HSEsol gives tetragonal ZrTiLiIn [#99] a computed VBM–CBM gap of 0.00 eV.
HSEsol gives C2HgN2 [I-42d] (at 2 GPa) a computed minimum direct band gap of 6.048 eV.
GGA-PBEsol predicts that tetragonal Rh₆CuNiAl₄ [#139] has a frequency of the lowest Γ-point optical mode (negative values denote imaginary frequencies) of 79.71 cm-1.
PET-OMAD-S (machine-learned potential) gives B1 InN ((110) in-plane biaxial strain of -0.8%) an energy difference ΔE with respect to the unstrained lattice of 1.867 meV/atom and a mean biaxial stress (tension positive) of -2.955 GPa.
r²SCAN predicts that monoclinic CuWS₄ [#13] has a frequency of the lowest Γ-point optical mode (negative values denote imaginary frequencies) of 52.47 cm-1.
HSE12s gives tetragonal Al₄NPAs₂ [#111] a frequency of the lowest Γ-point optical mode (negative values denote imaginary frequencies) of 119.0 cm-1.
LDA predicts that triclinic In₂AlGaSe₄ [#1] (remark: doubtful: it relaxed to a cell whose proportions differ from the given one's by over 8%) has a hole eff. mass (directional harmonic avg.) of 0.493 m₀ and a largest normal-mode wavenumber at the simulation cell's Brillouin-zone center of 374.8 cm-1.
LDA predicts that hexagonal Al₃NP₂ [#186] (under an applied pressure of 7.5 GPa) (remark: doubtful: the gap is so narrow that the bands may be crossed or inverted) has a computed VBM–CBM gap of 0.11 eV.
LDA predicts that monoclinic CdSn₂I₃Br₃ [#8] has a hole eff. mass (directional harmonic avg.) of 0.601 m₀ and a largest normal-mode wavenumber at the simulation cell's Brillouin-zone center of 153.2 cm-1.
r²SCAN predicts that tetragonal NdCuP₂ [#119] has an electronic density of states near the Fermi level (within about 0.2 eV) of 0.602 states/eV per atom, a mean carrier speed at the Fermi energy of 2.093 10⁵ m/s, a spin polarisation in the vicinity of the Fermi level of 70.08 % and a highest spin magnetic moment among all atomic sites of 2.807 Bohr magnetons.
GAM predicts that SrPd2Sn2 [C2/m] has an electronic density of states near the Fermi level (within about 0.2 eV) of 0.447 states/eV per atom.
GGA-PBEsol gives tetragonal Mg₂CdZnSe₄ [#121] (remark: without LO-TO splitting) a highest-frequency Γ mode without LO–TO splitting of 289 cm-1.
GGA-PBEsol gives tetragonal CsZnAs [#129] a bulk elastic modulus of 20 GPa.
r²SCAN gives Rh5Zn [P4/mmm] (+0.8% biaxial strain in the (001) plane) a frequency of the lowest Γ-point optical mode (negative values denote imaginary frequencies) of 90.13 cm-1.
r²SCAN predicts that tetragonal Co₂B [#140] ((001) in-plane biaxial strain of -0.8%) has a frequency of the lowest Γ-point optical mode (negative values denote imaginary frequencies) of 143.4 cm-1.
GGA-PBEsol predicts that orthorhombic Ti₃Ir₂AuGa₂Al [#38] has an electronic density of states near the Fermi level (within about 0.2 eV) of 0.455 states/eV per atom, a G_VRH of 86.95 GPa, a Hill-averaged Young's modulus of 225.1 GPa, a polycrystalline Poisson's ratio ν (Hill average) of 0.294, a longitudinal sound velocity v_l (polycrystalline) of 5.249 km s⁻¹ and an aggregate shear-wave velocity V_S of 2.833 km s⁻¹.
r²SCAN gives 2H-YCuO2 [P63/mmc] (-0.8% uniaxial strain along [0001]) (remark: without LO-TO splitting) a highest-frequency Γ mode without LO–TO splitting of 744 cm-1.
HSE gives tetragonal Ti₂Ag [#139] (ε = +2% along [100], all other strain components zero) (remark: without LO-TO splitting) a highest-frequency Γ mode without LO–TO splitting of 303 cm-1.
HSE gives orthorhombic BaS₃ [#41] a computed minimum direct band gap of 2.191 eV. Experimentally, BaS3 (P-421m) has an optical gap of 2.6 eV (give or take 0.1, at room temperature, from a Tauc plot of transmittance, on a polycrystalline film).
GGA-PBEsol gives TiCu4Al3 [I4/mmm] an atomic volume of 13.1 Å3/atom.
PET-OMat-S (machine-learned potential) gives tetragonal YTaGe [#129] a frequency of the lowest Γ-point optical mode (negative values denote imaginary frequencies) of 106.4 cm-1.
PET-MAD-S 1.6 (machine-learned potential) gives trigonal Ga₃AlAs₂Sb₂ [#156] a ΔH_f of -0.34 eV atom⁻¹.
HSE gives tetragonal ZrPbTe [#129] (keeping the ZrGeTe lattice) a computed VBM–CBM gap of 0.00 eV.
optPBE-vdW predicts that triclinic PbAg₂SiS₃Se [#1] has a hole eff. mass (directional harmonic avg.) of 0.585 m₀.
HSEsol gives orthorhombic Mo₂Sn₃Si [#42] an electronic density of states near the Fermi level (within about 0.2 eV) of 0.248 states/eV per atom.
PET-OMAD-S+D3(BJ) (machine-learned potential) predicts that LaH2I [R-3m] has a G_VRH of 24.04 GPa, a Hill-averaged Young's modulus of 61.57 GPa, an elastic modulus C11 of 122.3 GPa, an elastic modulus C12 of 55.96 GPa, an elastic modulus C13 of 14.96 GPa and an elastic modulus C33 of 55.47 GPa.
r2SCAN+D4 gives CdLuNO [Pmma] a hole eff. mass (directional harmonic avg.) of 0.693 m₀.
PET-MAD-S 1.6 (machine-learned potential) gives orthorhombic In₄PNSb₂ [#38] a θ_D^el of 220.9 K.
MACE-MPA-0 (machine-learned potential) predicts that monoclinic Bi₂Te₂O₇ [#12] has a ΔH_f of -1.32 eV atom⁻¹.
GGA-PBEsol predicts that orthorhombic CsAuCdSe₂ [#67] ((001) in-plane biaxial strain of +0.75%) has an energy difference ΔE with respect to the unstrained lattice of 0.246 meV/atom and a mean biaxial stress (tension positive) of 0.173 GPa.
r²SCAN gives cubic CsVF₃ [#221] a lattice parameter a of 4.266 angstrom, a D_calc of 5.150 g/cm3 and an average distance from each atom to its closest neighbor of 2.310 angstrom.
r²SCAN gives tetragonal Sn₅S₄Se [#139] (remark: doubtful: the gap is so narrow that the bands may be crossed or inverted) a computed minimum direct band gap of 0.038 eV. Measurements on SnS0.8Se0.2 (alloy, orthorhombic, Pnma) find a smallest direct gap of 1.2 eV (film, UV-Vis transmission).